Q: What does BLYP give for FeGe(OH)$_{6}$ (P1)?
A: The calculated band gap is 0.17 eV.

Q: What does MS2 give for BaTiSi$_{3}$O$_{9}$ (P$\bar{6}$c2)?
A: The isotropic shear modulus is 60.7 GPa, the polycrystalline Young's modulus E is 155 GPa, the effective isotropic Poisson ratio is 0.280, the elastic constant C$_{11}$ is 192 GPa, the elastic constant C$_{12}$ is 66.9 GPa and the elastic constant C$_{13}$ is 82.1 GPa.

Task: estimate the HSE06 result for β-pyrochlore KOs$_{2}$O$_{6}$.
Answer: Os spin moment 1.06 μB

Task: estimate the HSE06 result for rock-salt calcium sulphide (structure from r2SCAN relaxation) (remark: on the structure from r²SCAN, of the electrons alone, at long wavelengths).
Answer: n 2.11 and birefringence 0.000

Task: estimate the r²SCAN result for YAG (Y3Al5O12) (Ia-3d).
Answer: heat of formation -3.58 eV/atom
When it is measured, the formation enthalpy is -7177 kJ/mol, or -3.719 eV/atom (298 K, calorimetry).

Q: What does RPBE give for layered LCO?
A: The isotropic shear modulus is 77.6 GPa, the polycrystalline Young's modulus E is 196 GPa, the effective isotropic Poisson ratio is 0.261, the elastic constant C$_{11}$ is 324 GPa, the elastic constant C$_{12}$ is 91.2 GPa and the elastic constant C$_{13}$ is 56.6 GPa.
Experimentally, it has a shear modulus of 80 GPa (pulse-echo ultrasound), a Young's modulus of 198 GPa (pulse-echo ultrasound) and a Poisson's ratio of 0.24 (pulse-echo ultrasound).

Task: estimate the PBE0 result for chalcopyrite zinc silicon arsenide.
Answer: mean atomic volume 21.6 Å3/atom

Q: What does B3LYP give for defect chalcopyrite cadmium indium telluride (I$\bar{4}$)?
A: The calculated direct gap E$_{g}$^dir is 1.79 eV.
Experimentally, it has a smallest direct gap of 1.25 eV (293 K, unpolarized, optical absorption).

Q: What does revTPSS give for cubic CaZrO3 (Pm-3m)?
A: The mean atomic volume is 14.0 Å3/atom.
Measurements on CaZrO3 (Pm-3m) find a volume of 12.99 Å³/atom (diffraction).

Q: What does PBE+D3 give for gadolinium aluminate perovskite (Pnma)?
A: The K$_{0}$ is 192 GPa.
As measured, GdAlO3 (Pnma) has a bulk modulus of 203 GPa (perovskite, isotropic aggregate).

Task: estimate the BEEF-vdW, with its ensemble's spread result for C14 GdRu$_{2}$.
Answer: heat of formation -0.26 eV/atom
Measurements on it find a formation enthalpy of -65.1 kJ/mol (powder, direct synthesis calorimetry).

Q: What does B3LYP give for Fe$_{2}$As (diiron arsenide) (P4/nmm)?
A: The Fe spin moment is 3.09 μB.
In the lab, Fe2As (P4/nmm) shows an ordered moment of 2.05 μB (Cu2Sb type, for Fe, site M(II)).

Q: What does PET-OMAD, harmonic, on a structure that the potential relaxed and DFT didn't give for Li$_{2}$GeO$_{3}$ (lithium metagermanate) (Cmc2$_{1}$) (remark: without LO-TO splitting)?
A: The highest-frequency Γ mode without LO–TO splitting is 781 1/cm.

Q: What does optB88-vdW give for tetragonal sodium thioantimonate (P$\bar{4}$2$_{1}$c)?
A: The heat of formation is -0.87 eV/atom.

Q: What does HSE06 give for Ag$_{2}$MoI$_{4}$O$_{14}$ (C2/c)?
A: The calculated band gap is 3.60 eV.

Q: What does LDA give for orthorhombic NGO?
A: The maximum phonon frequency at Γ with the non-analytical term correction is 696 1/cm.

Task: estimate the BLYP result for pyrite-type nickel disulfide (Pa$\bar{3}$).
Answer: K$_{0}$ 74 GPa
When NiS2 (Pa-3) is measured, the bulk modulus is 109 GPa (vaesite, linear P-V fit to 4 GPa, static compression).

Q: What does GGA-PBE give for SmPO$_{4}$ (samarium orthophosphate) (P2$_{1}$/c) (remark: of the electrons alone, at long wavelengths)?
A: The n is 1.87 and the birefringence is 0.0798.

Task: estimate the HSE06 result for magnesite (magnesium carbonate).
Answer: K$_{0}$ 113 GPa
In the lab, it shows a bulk modulus of 103 GPa (magnesite).

Q: What does revTPSS give for Pb$_{7}$O$_{4}$(BO$_{3}$)Br$_{3}$ (C2/c)?
A: The unit-cell parameter a is 16.246 Å, the lattice constant b is 8.986 Å, the c-axis lattice parameter is 21.425 Å and the β is 97.41 degrees.

Task: estimate the PBE+D3 result for thortveitite-type manganese(II) pyrophosphate (C2/m) (remark: D3 may have made this false).
Answer: static dielectric constant ε$_{0}$ 11.7
In the lab, it shows a static permittivity of 7.34 (powder, microwave dielectric measurement).

Task: estimate the optB88-vdW result for CdCl2-type nickel(II) iodide (R$\bar{3}$m).
Answer: mean atomic volume 29.1 Å3/atom

Q: What does HSE06+D3 give for CsLu$_{7}$Se$_{11}$ (Cmce)?
A: The calculated direct gap E$_{g}$^dir is 2.27 eV.

Q: What does r2SCAN-L give for Cs2TeI6 (Fm-3m)?
A: The mean atomic volume is 46.3 Å3/atom.

Q: What does vdW-DF-cx give for Heusler Ru$_{2}$TiSn?
A: The heat of formation is -0.58 eV/atom.

Q: What does r2SCAN+D3 give for rock-salt potassium bromide?
A: The ν$_{TO}$(Γ) is 123 1/cm.
Experiment gives it a zone-centre TO phonon of 113 cm⁻¹ (rock-salt, single crystal, from assignment of second-order Raman spectra).

Task: estimate the PBE+D3 result for Ti2SnC MAX phase (P63/mmc).
Answer: K$_{0}$ 150 GPa
Experiment gives Ti2SnC (P63/mmc) a bulk modulus of 152 GPa (211 MAX phase, hexagonal, powder, 300 K, high-pressure synchrotron XRD in DAC).

Task: estimate the rev-vdW-DF2 result for AuCl$_{3}$ (gold trichloride) (P2$_{1}$/c).
Answer: mean atomic volume 26.3 Å3/atom
Experiment gives AuCl3 (P21/c) a volume of 26.81 Å³/atom (diffraction).

Task: estimate the G₀W₀@r2SCAN result for Tl$_{2}$SnS$_{3}$ (C2/m) (structure relaxed with r2SCAN+rVV10).
Answer: calculated direct gap E$_{g}$^dir 1.89 eV
As measured, it has a band gap of 1.44 eV (monoclinic).

Task: estimate the vdW-DF3-opt2 result for β-NaFeO2-type lithium indium sulfide.
Answer: mean atomic volume 22.6 Å3/atom
When it is measured, the volume is 22.43 Å³/atom (diffraction).

Q: What does GGA-PBE give for monoclinic arsenic tritelluride?
A: The K$_{0}$ is 14 GPa.
Experimentally, it has a bulk modulus of 24 GPa (powder, high-pressure X-ray diffraction).

Task: estimate the PBE+D3 result for spinel CdCr2Se4 (Fd-3m) (remark: D3 may have made this false).
Answer: Cr spin moment 2.81 μB